Simulation summary

hexagonal CdGaBiSe (P6$_3$mc) was studied in r2SCAN+D4, where its net spin moment equals 0.00 μB/atom.
trigonal silver fulminate (AgCNO) (R-3) was studied in HSE, where its calculated minimum direct band gap equals 4.32 eV and its bandgap calculated with spin–orbit coupling (SOC) equals 4.30 eV.
When CrSe (hexagonal, P63/mmc) is measured, the density is 6.1 g/cm³ (298 K). Within r²SCAN, rock salt CrSe is found to have a D$_{calc}$ of 5.77 g/cm3, a decomposition energy (negative if stable) of 28 meV per atom, a cohesive energy (E$_{coh}$) of 3.70 eV atom⁻¹ and an electronic density of states at the Fermi level N(E$_F$) of 0.39 per eV per atom.
As measured, Fe3Pt (Cu3Au (L1_2) type, ordered, Pm-3m) has a saturation moment per atom of 2.2 μB (extrapolated to 0 K, magnetization). As measured, Fe3Pt (Cu3Au type, Pm-3m) has an ordered moment of 2.7 μB (for Fe, 4.2 K, atomically ordered). Within r²SCAN, Fe3Pt (Fm-3m) is found to have a largest atom-resolved magnetic moment of 3.15 μB, a saturation magnetic polarisation J$_s$ of 2.11 T, an absolute spin polarisation at the Fermi level of 54 % and an energy of the lowest non-ferromagnetic order relative to the ferromagnetic state of 193 meV per magnetic atom.
When NiS (millerite, R3m) is measured, the formation enthalpy is -82 kJ/mol (298.15 K). Within r2SCAN+rVV10, cubic NiS (F$\bar{4}$3m) is found to have a formation energy of -0.41 eV atom⁻¹.
Within r2SCAN+rVV10, monoclinic SrHo$_2$Te$_4$ (P2/m) (remark: 4f moments left out) is found to have a net spin moment of 0.00 μB/atom.
Ba2MgIrO6 (R-3m) was studied in HSE, where its net spin moment equals 0.00 μB/atom.
trigonal Si$_3$BC$_3$S (P$\bar{3}$m1) was studied in r2SCAN+rVV10, where its shear modulus equals 71 GPa and its elastic modulus (E) equals 174 GPa.
In the lab, InVO4 (Cmcm) shows a volume of 13.53 Å³/atom (diffraction). orthorhombic InVO$_4$ (Cmmm) was studied in r²SCAN, where its cell volume per atom equals 11.2 Å3/atom.
tetragonal ZrCoRh$_2$ (P4/mmm) was studied in r²SCAN, where its net spin moment equals 0.60 μB/atom.
monoclinic Pb$_2$HfReO$_6$ (1 1 1) (C2/m) was studied in r²SCAN, where its surface formation energy equals 0.97 J/m².
Within r²SCAN, orthorhombic VTlH (Pmm2) is found to have a net spin moment of 0.01 μB/atom.